Within phonons at Γ and the response to a field (r²SCAN), NaInSb3As (space group Pnma) (temperature: 600, bands: hse06, carriers: electrons, doping: 19) is found to have a static permittivity, as AMSET was given it of 17.8 and a polar phonon's effective energy of 13 meV.
the monoclinic Cs4Ba3Bi(CO3)4SeF3 (001) surface (space group Pm) was studied in r²SCAN+rVV10, where its surface energy equals 0.4 J/m2.
tetragonal TiTaVO6 (space group P-421m) was studied in r2SCAN (remark: the magnetic order is undecided), where its largest atomic moment equals 1.48 μB, its magnetisation equals 0.24 T and its lead of parallel spins over the best other order equals -1 meV per magnetic atom.
tetragonal HfO2 was studied in r2SCAN, where its volume equals 11 Å³/atom. Measurements on HfO2 (P21/c) find a volume of 11.53 Å³/atom (diffraction).
Within r2SCAN, the cubic Ca3Co4Ge4 (110) surface (space group I-43m) is found to have a work function of 2.8 eV.
the tetragonal BeInAlSiAs4 (001) surface (space group I-4) was studied in r²SCAN+rVV10, where its surface energy equals 1.1 J/m2.
tetragonal Al2H (space group P42/mnm) was studied in r2SCAN, where its ratio of the second-greatest to the greatest of the three principal plasma energies equals 1, its share of sunlight that a flat surface absorbs equals 13 %, its transmittance of daylight through a film 10 nm thick equals 8 %, its plasmonic quality −ε1/ε2 at 633 nm equals 1.01, its reflectance at 633 nm equals 80 % and its contrast of the reflectance between polarisations at 633 nm equals 7 points.
tetragonal ZnSiAs2 (space group P-4m2) was studied in G0W0 from r²SCAN, with spin-orbit coupling where it matters, at 300 K, where its density-of-states mass of the holes by G0W0 equals 0.28 mₑ.
tetragonal CuHg2GaS4 (space group I-4) was studied in r2SCAN, where its volume equals 22 Å³/atom.
Within HSE06, orthorhombic Li2SiS3 (space group Imm2) is found to have a calculated least direct gap of 2.60 eV, a density of 1.99 g/cm³ and an energy above competing phases of 33 meV/atom. In experiments on Li2SiS3 (equilibrium orthorhombic, Cmc21), the density is 1.97 g/cm³ (calculated from lattice parameters).
Within r2SCAN, Sr2Ga2O5 (space group Pbca) is found to have a shear modulus of 45 GPa and a Young's modulus of 113 GPa.
Within r²SCAN, from the optical spectrum, hexagonal ScCu3Ga2 (space group P63/mmc) is found to have a plasma energy of the free electrons of 4.92 eV.
tetragonal SiC2 (space group P42/mmc) was studied in r2SCAN, where its volume equals 14 Å³/atom.
monoclinic TiSn5O12 (space group Pc) was studied in G0W0 with spin-orbit coupling, where its calculated band gap equals 3.4 eV.
tetragonal SrZn2Sb2 (space group I4/mmm) was studied in r²SCAN+rVV10, where its energy of formation equals -0.5 eV/atom.
orthorhombic Ni5Si3 (space group Amm2) was studied in r2SCAN, where its spin polarisation of the current, negative for the minority spin equals 0.00 %, its lowest plasma frequency of any direction equals 3.82 eV, its highest plasma frequency of any direction equals 4.64 eV, its resistivity times mean free path equals 13.1 10⁻¹⁶ Ω m², its resistivity times mean free path, along the best axis equals 11.2 10⁻¹⁶ Ω m² and its resistivity times mean free path, along the worst axis equals 18.6 10⁻¹⁶ Ω m².